First-principles data

C30H12O4 in P-1, at 2 GPa by HSE06+D3 => length of lattice vector a 8.707 Å, length of lattice vector b 9.183 Å, c-axis length 11.53 Å, ρ 1.798 g cm⁻³, ⟨dNN⟩ 1.210 Å, distance from hydrogen to the closest atom in its first coordination shell 1.075 Å [observed: C30H12O4 (P-1): a = 9.009, b = 9.437, c = 12.056 Å (single crystal, 298 K, synchrotron single-crystal X-ray diffraction, on the paper's own axes)]
NbF5 in P4/n by HSE06+D3 => length of lattice vector a 6.427 Å, c-axis length 4.199 Å, ρ 3.598 g cm⁻³, ⟨dNN⟩ 1.856 Å, distance from fluorine to the closest atom in its first coordination shell 1.851 Å, distance from fluorine to the furthest atom in its first coordination sphere 1.884 Å [observed: NbF5 (monoclinic, C2/m): density 3.54 g/cm³ (single crystal)]
TaNb₂Co₈Al in R3m, under uniaxial strain of -0.5% in the [0001] direction by DFT-PBEsol => length of lattice vector a 4.672 Å, c-axis length 22.75 Å, ρ 10.02 g cm⁻³, ⟨dNN⟩ 2.438 Å, distance from aluminum to the closest atom in its first coordination shell 2.684 Å, distance from aluminum to the furthest atom in its first coordination sphere 2.832 Å
Ba₂AuCuAs₂ in P-6m2, under 8 GPa by DFT (r2SCAN) => length of lattice vector a 4.352 Å, c-axis length 8.657 Å, ρ 8.010 g cm⁻³, ⟨dNN⟩ 2.773 Å, distance from barium to the closest atom in its first coordination shell 3.295 Å, distance from barium to the furthest atom in its first coordination sphere 3.338 Å
K₄NiO₄ in C2/m, ferromagnetically ordered by DFT (r2SCAN) => length of lattice vector a 8.822 Å, length of lattice vector b 6.226 Å, c-axis length 5.922 Å, ρ 2.939 g cm⁻³, ⟨dNN⟩ 2.188 Å, conventional-cell β 104.2 degrees
Mn₄Fe₃Ni in P-4m2 by DFT-PBEsol (remark: doubtful) => length of lattice vector a 3.482 Å, c-axis length 6.943 Å, ρ 8.800 g cm⁻³, ⟨dNN⟩ 2.448 Å
CoPdO₃ in R3c by DFT (r2SCAN) => length of lattice vector a 5.024 Å, c-axis length 13.56 Å, ρ 7.171 g cm⁻³, ⟨dNN⟩ 1.923 Å
monoclinic Cu2GeS3 in Cc, -2% biaxial strain in the (100) plane by hybrid DFT (HSE06) => length of lattice vector a 6.514 Å, length of lattice vector b 11.10 Å, c-axis length 6.307 Å, ρ 4.533 g cm⁻³, ⟨dNN⟩ 2.228 Å, distance from germanium to the closest atom in its first coordination shell 2.175 Å [observed: Cu2GeS3 (Cc): a = 5.3 Å (on the paper's own axes); unstrained Cu2GeS3 (Cc): density 4.36 g/cm³]
Co3Pt2Fe3 in R-3m by DFT (r2SCAN) => length of lattice vector a 4.162 Å, c-axis length 20.42 Å, ρ 11.95 g cm⁻³, ⟨dNN⟩ 2.530 Å
RhSeSO₈ in Cm, under 4 GPa by rev-vdW-DF2 => length of lattice vector a 9.205 Å, length of lattice vector b 6.204 Å, c-axis length 4.687 Å, ρ 4.330 g cm⁻³, ⟨dNN⟩ 1.620 Å, distance from oxygen to the closest atom in its first coordination shell 1.424 Å
ordered W₀.₇₅Mo₀.₂₅Si₂ in Cmmm, biaxially strained by +1.2% in the (010) plane by DFT (r2SCAN) => length of lattice vector a 6.504 Å, length of lattice vector b 15.55 Å, c-axis length 3.249 Å, ρ 8.815 g cm⁻³, ⟨dNN⟩ 2.577 Å, distance from silicon to the closest atom in its first coordination shell 2.559 Å
TiSHCl in R3m, biaxially strained by +0.8% in the (0001) plane by HSE06+D3 => length of lattice vector a 3.266 Å, c-axis length 19.22 Å, ρ 3.266 g cm⁻³, ⟨dNN⟩ 2.179 Å, distance from titanium to the closest atom in its first coordination shell 1.886 Å, distance from titanium to the furthest atom in its first coordination sphere 1.886 Å